Calculated properties

Within r2SCAN+rVV10, lanthanum tantalum oxynitride (Fmmm) is found to have a cell volume per atom of 13.0 Å^3/atom.
Si₇P₆S₂ (P2/m) was studied in r2SCAN, where its cell volume per atom equals 24.0 Å^3/atom.
La₃Ac₂Ni₆Si₆ (I4/mmm) was studied in r2SCAN+rVV10, where its cell volume per atom equals 19.5 Å^3/atom.
Within PBE, Ba₃BiO (Pm3̄m) is found to have a cell volume per atom of 32.8 Å^3/atom.
Within r2SCAN, NiCu3Al7 (Cm) is found to have a cell volume per atom of 14.9 Å^3/atom.
PrZr2F11 (Ibam) was studied in r2SCAN, where its cell volume per atom equals 15.5 Å^3/atom. In the lab, it shows a volume of 15.02 Å³/atom (293 K, diffraction).
Within r2SCAN, PbGe(BO₃)₂ (R3̄) is found to have a cell volume per atom of 11.0 Å^3/atom.
LuCo₂B₂C (I4/mmm) was studied in r2SCAN, where its cell volume per atom equals 10.4 Å^3/atom.